formula; space group; case; theory; remark; result; lab value
SnSiO4; Cmmm; under biaxial strain of +1% in the (001) plane; PBEsol+D3(BJ); -; mh* (harmonic average over directions) 1.369 m0; -
GeCN2O; P21; sheared by +2.25% between the [100] and [010] axes; GGA-PBEsol; -; calculated minimum direct band gap 4.055 eV; -
Sn3CuAu2; C2/m; under biaxial strain of -1.2% in the (100) plane; PET-MAD-S 1.6 (machine-learned potential); -; "total energy per atom referenced to zero strain 2.311 meV per atom; half-trace of the in-plane stress tensor (compression negative) -1.436 GPa"; -
SiSn; Cm; -3% [010] uniaxial strain; SevenNet-l3i5 (machine-learned potential); -; "total energy per atom referenced to zero strain 5.428 meV per atom; uniaxial tensile stress (negative in compression) -2.104 GPa"; -
Ba2TiSnO6; P4/mmm; -1.5% biaxial strain in the (001) plane; GGA-PBEsol; -; volume per atom 13.1 Å³/atom; -
HfVTe4; -; sheet; HSEsol; -; calculated E_gap 0.00 eV; -
SnPbZn2; Pm; -; GGA-PBE; -; volume per atom 23.1 Å³/atom; -
CuCoVY; Amm2; -; GGA-PBE; -; formation energy from the elements 0.08 eV atom⁻¹; -
In3Ga5Se6S2; P3m1; -1% biaxial strain in the (0001) plane; PET-OMAD-S+D3(BJ) (machine-learned potential); -; volume per atom 23.5 Å³/atom; -
Ag5F3I2; Immm; at 1.5 GPa; PBE+D3(BJ); -; "unit cell dimension a 3.966 Å; b lattice parameter 5.357 Å; unit-cell parameter c 17.71 Å; ρ 7.503 g cm⁻³; ⟨dNN⟩ 2.503 Å; shortest F–X distance (X in the first shell) 2.342 Å"; -
RuNiSi2; P21; -; MACE-MPA-0+D3(BJ) (machine-learned potential); without LO-TO splitting; top zone-centre optical mode 403 cm^-1; -
GaSc5Y2N8; P4/mmm; under biaxial strain of +1% in the (001) plane; GGA-PBEsol; -; volume per atom 12.0 Å³/atom; -
GeSi3O8; Immm; under biaxial strain of -0.75% in the (001) plane; PET-MAD-S 1.6 (machine-learned potential); -; "total energy per atom referenced to zero strain 2.350 meV per atom; half-trace of the in-plane stress tensor (compression negative) -6.297 GPa"; -
ZrS3; P21/m; under biaxial strain of +2% in the (001) plane; GFN1-xTB (tight binding); doubtful: it relaxed to a cell whose proportions differ from the given one's by over 8%; calculated E_gap 1.10 eV; unstrained ZrS3 (P21/m): optical gap 2.0 eV (rounded literature value)
MoS2; -; isolated sheet, in-plane uniaxial ε = -1.6%, ⊥ shortest lattice translation; LDA; without LO-TO splitting; top zone-centre optical mode 479 cm^-1; -
SiC; P-6m2; -; GGA-PBE; -; "ρ 3.645 g cm⁻³; ⟨dNN⟩ 2.094 Å; unit cell dimension a 2.867 Å; unit-cell parameter c 2.567 Å; minimum Si–neighbor distance d_min 2.094 Å"; SiC (α, P63mc): density 3.2 g/cm³ (ceramic, sintered)
ZnBeSeTe; P3m1; under biaxial strain of -3% in the (0001) plane; GGA-PBEsol; -; average electron effective mass 0.50 m0; -
V3NbC4; Pm-3m; -; rev-vdW-DF2; -; volume per atom 9.6 Å³/atom; -
wurtzite ZnSe; P63mc; started as wurtzite; AM05; -; calculated E_gap 1.38 eV; band gap 2.8 eV (wurtzite, 0 K, direct)
A-type Y2O3; -; -; HSE; -; calculated E_gap 5.74 eV; Y2O3 (Ia-3): band gap 5.6 eV (approximate value)
Cu3Ba2ScO7; Pmmm; -; GGA-PBEsol; -; volume per atom 12.5 Å³/atom; -
TiSiN2O; Cc; P = 4 GPa; r²SCAN; -; calculated minimum direct band gap 3.035 eV; -
FeNaK3Cl6; R-3m; -; HSE; -; magnetic moment per atom 0.36 μB per atom; -
Al3ScCu2O8; R-3m; -; MACE-MPA-0 (machine-learned potential); -; formation energy from the elements -2.46 eV atom⁻¹; -
chalcopyrite AlAgSe2; I-42d; -; r²SCAN; -; volume per atom 24.6 Å³/atom; volume 23.83 Å³/atom (diffraction)
rutile TiO2; -; -; GGA-PBE; -; volume per atom 10.7 Å³/atom; volume 10.41 Å³/atom (diffraction)
CuCdZn2O4; Pm; -; GGA-PBEsol; -; "DOS within ~0.2 eV of EF 0.403 states/eV per atom; degree of spin polarisation around EF -58.36 %; largest local magnetic moment (spin contribution) 0.500 Bohr magnetons"; -
L10 CoPt; P4/mmm; spins ferromagnetic; GGA-PBE; -; volume per atom 13.5 Å³/atom; CoPt (P4/mmm): volume 13.34 Å³/atom (diffraction)
Sn3ZrS8; R-3m; under biaxial strain of +0.75% in the (0001) plane; GGA-PBE; without LO-TO splitting; top zone-centre optical mode 315 cm^-1; -
delafossite CoPtO2; -; -; GGA-PBE; -; volume per atom 10.5 Å³/atom; -
Ni2FeMn; Cmmm; under biaxial strain of -1.2% in the (100) plane; GGA-PBEsol; -; magnetic moment per atom 0.00 μB per atom; -
CsInCl2; Cmcm; -; rSCAN; -; calculated minimum direct band gap 2.080 eV; -